## HfTiNbC3 in No. 44
PBEsol results
cell volume per atom: 11 A^3/atom

## AlV4SiO8 in F-43m
r2SCAN results
magnetic moment: 0.0 μB/atom

## ZrGa2Ge in No. 63, (171) surface
r2SCAN results
electron work function: 4.1 eV

## ZnGa2S4 in Pnma
HSE06+D3 results
theoretical minimum direct band gap: 2.91 eV
theoretical Eg^SOC: 2.91 eV
mass density: 3.81 g/cc
formation energy ΔEcp relative to the most competing phases: 74 meV/atom
measured: ZnGa2S4 (defect chalcopyrite or defect stannite): density = 3.7 g/cm³ (298 K)

## TlLaW2O8 in No. 3
r2SCAN results
cell volume per atom: 14 A^3/atom

## Zr2Se3 in No. 12
r2SCAN results
mass density: 5.99 g/cc
formation energy ΔEcp relative to the most competing phases: 12 meV/atom
cohesion energy: 5.37 eV atom⁻¹
Fermi-level density of states: 0.50 per eV per atom

## Hf4AgB6Bi in P3m1
PBEsol results
E_f: -0.8 eV atom⁻¹

## Sr2P2Se6 in No. 14
HSE06 results
cell volume per atom: 28 A^3/atom
measured: volume = 26.68 Å³/atom (diffraction)